First-principles data

At the MACE-MPA-0+D3(BJ) (machine-learned potential) level, In3Ga9TeSe2S9 (#157) shows an E_f of -0.62 eV per atom.
At the MACE-MPA-0 (machine-learned potential) level, Nb3CoNi7 (#8) shows an E_f of -0.24 eV per atom.
At the DFT-PBE level, Ba2In2O5 (#46) shows an E_f of -2.04 eV per atom.
At the MACE-MPA-0+D3(BJ) (machine-learned potential) level, columbite TiO2 shows an E_f of -3.21 eV per atom. Experiment gives TiO2 (phase not stated) a formation enthalpy of -944.7 kJ/mol (298 K).
According to PBE+D3(BJ), a sheet of Bi2Sb2SeTe5 (Cm) (1 layer) has an E_f of -0.12 eV per atom.
According to r2SCAN+rVV10, a 2D sheet of WHfSe4 (#8) (thickness 1 layer) (remark: doubtful: it includes the strain energy of another functional's geometry) has an E_f of -0.79 eV per atom.
According to revPBE, L11 NiCu (remark: doubtful: it includes the strain energy of another functional's geometry) has an E_f of 0.06 eV per atom.
At the DFT-PBE level, LaY3P4 (#139) shows an E_f of -1.61 eV per atom.
At the MACE-MPA-0 (machine-learned potential) level, Si3Ge3N8 (#166) shows an E_f of -0.53 eV per atom.
According to SevenNet-0 (machine-learned potential), NiAs-type PtSb (P63/mmc) has an E_f of -0.47 eV per atom. When it is measured, the formation enthalpy is -105 kJ/mol (298.15 K, direct synthesis calorimetry).
At the DFT (r2SCAN) level, oP10-CrB4 (remark: doubtful: it includes the strain energy of another functional's geometry) shows an E_f of -0.26 eV per atom.
According to PET-MAD-S 1.6 (machine-learned potential), SrSiN2 (#64) has an E_f of -1.42 eV per atom.
At the SCAN level, cubic La2O3 (remark: doubtful: it includes the strain energy of another functional's geometry) shows an E_f of -3.80 eV per atom. When La2O3 (P-3m1) is measured, the formation enthalpy is -1794.1 kJ/mol (298 K).
According to PET-OMAD-S (machine-learned potential), Hf2Zr2WC5 (#166) has an E_f of -0.78 eV per atom.
At the PBE+D3(BJ) level, Ta2MoWO11 (R3m) shows an E_f of -2.42 eV per atom.
According to DFT-PBEsol, TaVO5 (#31) has an E_f of -2.60 eV per atom.
According to r2SCAN+D3(BJ), In2AlGaP3As (#8) (remark: doubtful: it includes the strain energy of another functional's geometry) has an E_f of -0.46 eV per atom.
At the PBE+D3(BJ) level, Cd2MgSe3 (I-4m2) (remark: doubtful: it includes the strain energy of another functional's geometry) shows an E_f of -0.76 eV per atom.
According to SevenNet-0 (machine-learned potential), Li5Mg (#189) has an E_f of -0.02 eV per atom.
According to SevenNet-l3i5+D3(BJ) (machine-learned potential), β-GaSe has an E_f of -0.56 eV per atom. In experiments on GaSe (phase not stated), the formation enthalpy is -38 kcal/mol (298 K).
At the rev-vdW-DF2 level, SnGeSSe (#26) shows an E_f of -0.40 eV per atom.
According to DFT-PBEsol, MgZnSSe (#160) has an E_f of -1.00 eV per atom.
According to DFT-PBE, Si3C2Sn (#8) has an E_f of 0.55 eV per atom.
At the DFT-PBEsol level, Co2AlBi (#4) (remark: doubtful: it includes the strain energy of another functional's geometry) shows an E_f of 0.19 eV per atom.